Ni3PdCo2 [C2/m, No. 12]; HSE06 hybrid DFT; computed band gap: 0.00 eV
SnBa2TeS6 [Pmn2_1, No. 31]; HSE06 hybrid DFT; computed band gap: 1.23 eV
BiPdHo [F-43m, No. 216]; r2SCAN meta-GGA; computed band gap: 0.00 eV
RhRu5Ta6 [C2/m, No. 12]; HSE06 hybrid DFT; computed band gap: 0.00 eV
Al3RhRu2 [P4/mmm, No. 123], (110) surface, 4.2 Å film; HSE06 hybrid DFT; computed band gap: 0.00 eV
La2O [P4/mmm, No. 123], (110) surface, 10.2 Å film; HISS; computed band gap: 0.00 eV
Sn2Se3 (tin sesquiselenide) [R-3m, No. 166], 2D sheet, 2 layers; r²SCAN+D3(BJ); computed band gap: 0.00 eV
Mn2Li3NaBr4Cl4 [Pm, No. 6]; evGW@r²SCAN; computed band gap: 6.64 eV
ZnLa2Si [P2_1/m, No. 11]; HSE06 hybrid DFT; computed band gap: 0.00 eV
AlGa2PAs2 [Imm2, No. 44], (010) surface, 4.0 Å film; HSE06@PBE; computed band gap: 2.48 eV
Ti2ZrHf2S10 [C2/m, No. 12], 2D sheet, 2 layers; rev-vdW-DF2; computed band gap: 0.44 eV
Mo2V6Nb [C2/m, No. 12]; r²SCAN+D3(BJ)-ATM+SOC; computed band gap: 0.00 eV
PtTe [P4_2/mmc, No. 131], (101) surface, 10.2 Å film; optB88-vdW; computed band gap: 0.00 eV [experiment: bulk PtTe (R-3m): band gap 0 eV (a metal, no gap)]
UZrS2Se2 [Pmn2_1, No. 31]; r²SCAN+SOC; computed band gap: 0.00 eV
Co3Rh2Ru2 [R3m, No. 160]; r2SCAN meta-GGA; computed band gap: 0.00 eV
LaPdIn [P-62m], (10-10) surface, 19.7 Å film; optPBE-vdW; computed band gap: 0.00 eV
Al2Cs2P2S [C2/m, No. 12], (110) surface, 11.2 Å film; HSE06 hybrid DFT; computed band gap: 2.69 eV
Rb4Al5In [Imm2]; HSE06 hybrid DFT; computed band gap: 0.38 eV
AlNbO4 (aluminum orthoniobate) [P2_12_12, No. 18], (010) surface, 4.9 Å film; HSE06 hybrid DFT; computed band gap: 4.18 eV
D022 Ni3W, (100) surface, 8.9 Å film; GGA-PBEsol; computed band gap: 0.00 eV
BeCdSe2 [Pmc21]; HSE12s; computed band gap: 2.58 eV
PbCs2F2Cl2 [I4/mmm, No. 139], (100) surface, 12.2 Å film; N12-SX; computed band gap: 4.52 eV
ZnAgMg2Ba [I4mm, No. 107], (100) surface, 6.8 Å film; HISS; computed band gap: 0.00 eV
BaTeS3 [Pnma, No. 62]; DFT-LDA; computed band gap: 1.70 eV
RuIn3 [Pnma], (100) surface, 3.6 Å film; HISS; computed band gap: 0.00 eV
SnGa2Pt7 [I4/mmm, No. 139], (100) surface, 4.0 Å film; HSE06 hybrid DFT; computed band gap: 0.00 eV
BaCaAsF [P4/nmm], (100) surface, 9.4 Å film; HSE06 hybrid DFT; computed band gap: 1.49 eV
BiCaBaBr [R-3m, No. 166], (10-11) surface, 9.0 Å film; r²SCAN+rVV10; computed band gap: 1.88 eV
CoTeS [P3m1, No. 156], 2D sheet, 4 layers; HSE06 hybrid DFT; computed band gap: 0.00 eV
GeP [P-3m1]; HSE06+D3(BJ); computed band gap: 0.00 eV [experiment: GeP (C2/m): band gap 0.9 eV]
Ni4Pt2Co3 [C2/m, No. 12], (100) surface, 11.4 Å film; HISS; computed band gap: 0.00 eV
Sn2PbK2Se4 [C2/m, No. 12], (010) surface, 6.2 Å film; HSE06 hybrid DFT; computed band gap: 1.68 eV